Computed values

| Compound | Space group | expt. | Theory | Remark | Highest zone-center phonon [cm⁻¹] |
|---|---|---|---|---|---|
| Hg2Ta2O7 | Fd-3m | - | r²SCAN+rVV10 | without LO-TO splitting | 913 |
| uranyl metavanadate | Pnma | - | r²SCAN+rVV10 | without LO-TO splitting | 1041 |
| ordered K0.5Na0.5AlSe2 | C2 | - | r²SCAN+rVV10 | without LO-TO splitting | 428 |
| ordered BaHf0.875Ti0.125O3 | C2/m | - | DFT (r2SCAN) | without LO-TO splitting | 819 |
| BeN3Cl | Pnna | - | r²SCAN+rVV10 | without LO-TO splitting | 2377 |
| KLuF4 | Cmcm | - | r²SCAN+rVV10 | without LO-TO splitting | 554 |
| gallium phosphate | Imma | - | DFT (r2SCAN) | without LO-TO splitting | 1207 |
| AlAgNa2P2 | Ibam | - | DFT (r2SCAN) | without LO-TO splitting | 408 |
| LiMgF3 | P21/c | - | DFT (PBEsol) | without LO-TO splitting | 596 |
| YLiCs2F6 | Fm-3m | - | hybrid DFT (HSE06) | without LO-TO splitting | 446 |
| Ga2As2Te5 | P-3m1 | - | r²SCAN+rVV10 | without LO-TO splitting | 289 |
| MoKO3F | P21/m | - | hybrid DFT (HSE06) | without LO-TO splitting | 1029 |
| beta-K2SO4-type barium orthosilicate | - | highest zone-centre phonon 910 cm⁻¹ (powder, Raman) | DFT (r2SCAN) | without LO-TO splitting | 933 |
| Ti2BiKO6 | C2/m | - | hybrid DFT (HSE06) | without LO-TO splitting | 626 |
| MgBe2P2 | P-3m1 | - | DFT (r2SCAN) | without LO-TO splitting | 529 |
| Tl2HgGeTe4 | I-42m | - | r²SCAN+rVV10 | without LO-TO splitting | 216 |
| TlLiO2 | I41/amd | - | DFT (r2SCAN) | without LO-TO splitting | 455 |
| lithium hexafluorozirconate | C2/c | - | DFT (r2SCAN) | without LO-TO splitting | 564 |
| SbAsO4 | P21/m | - | DFT (r2SCAN) | without LO-TO splitting | 896 |
| titanium dioxide | P2/m | TiO2 (rutile, P42/mnm): highest zone-centre phonon 826 cm⁻¹ (Raman) | DFT (r2SCAN) | without LO-TO splitting | 876 |
| Mg6SbPN2 | I-42m | - | DFT (r2SCAN) | without LO-TO splitting | 509 |
| VMgLiO4 | I212121 | - | DFT (r2SCAN) | without LO-TO splitting | 866 |
| HgRb2F4 | I4/mmm | - | r²SCAN+rVV10 | without LO-TO splitting | 401 |
| CdCa2P2 | Cmc21 | - | DFT (r2SCAN) | without LO-TO splitting | 295 |
| sodium antimony disulfide | R-3m | - | DFT (PBEsol) | without LO-TO splitting | 253 |
| AgLuTe2 | R-3m | - | r²SCAN+rVV10 | without LO-TO splitting | 137 |
| TeO2 | P212121 | TeO2 (alpha-TeO2 tetragonal, P41212): highest zone-centre phonon 784 cm⁻¹ (single crystal, polarized Raman) | r²SCAN+rVV10 | without LO-TO splitting | 812 |
| AlBeF5 | P321 | - | r²SCAN+rVV10 | without LO-TO splitting | 905 |
| tungsten oxytribromide | Immm | - | DFT (r2SCAN) | without LO-TO splitting | 449 |
| Ni3Cs2Se4 | Fmmm | - | DFT (r2SCAN) | without LO-TO splitting | 297 |
| CsHfO5As | Pna21 | - | DFT (r2SCAN) | without LO-TO splitting | 924 |
| SnZrS4 | P2/m | - | r²SCAN+rVV10 | without LO-TO splitting | 336 |